{"formula": "RbRu2Ge2 (010)", "sg": "Fddd", "case": "5.3 Å thick layer", "xc": "DFT (PBE)", "γ_surf [J/m2]": 0.99}
{"formula": "MgHfTiO5", "sg": "C2/m", "case": "Zr substituting for Hf, 1 in 6", "xc": "DFT (PBE)", "computed largest energy gap near the Fermi level [eV]": 3.045, "computed E_gap (HOMO-LUMO) [eV]": 3.045}
{"formula": "rock-salt silver(I) chloride (001)", "sg": "Fm-3m", "case": "10.9 Å thick layer", "xc": "HSE06@PBE", "ionization potential (IP) [eV]": 6.55, "expt.": "AgCl (Fm-3m): ionisation energy = 6 eV (photoemission threshold)"}
{"formula": "PbSi3C3Sn", "sg": "R3m", "case": "two-dimensional (2D) nanosheet, 1-layer", "xc": "r2SCAN+rVV10", "remark": "doubtful", "WF [eV]": 4.80}
{"formula": "GaAlS3", "sg": "C2/m", "xc": "DFT (PBE)", "a [angstrom]": 15.53, "unit cell dimension b [angstrom]": 3.657, "c-axis length [angstrom]": 7.059, "theoretical density [g cm⁻³]": 3.279, "average nearest-neighbor distance ⟨d_NN⟩ [angstrom]": 2.329, "angle between the a and c axes of the conventional cell [degrees]": 102.9}
{"formula": "anatase titania", "sg": "I4_1/amd", "xc": "rigid-ion Morse (force field)", "VRH shear modulus G [GPa]": 80.16, "Hill-averaged Young's modulus [GPa]": 210.7, "C11 [GPa]": 347.5, "C12 [GPa]": 148.9, "C13 [GPa]": 140.2, "C33 [GPa]": 210.2, "expt.": "TiO2 (phase not stated): Young's modulus = 283 GPa (298 K, isotropic average from single-crystal elastic constants); TiO2 (rutile, P42/mnm): shear modulus = 115 GPa (isotropic average)"}
{"formula": "NbZn3", "case": "slab cut parallel to the (111) plane, around 9 angstroms thick, outermost zinc swapped out for cadmium", "xc": "DFT-LDA", "WF [eV]": 4.45}
{"formula": "Cr3Ga", "sg": "Pm-3n", "xc": "RPBE", "remark": "doubtful: it includes the strain energy of another functional's geometry", "formation energy from the elements [eV/atom]": 0.03, "expt.": "formation enthalpy = -47.2 kJ/mol, or -0.1223 eV/atom (powder, 298 K, direct synthesis calorimetry)"}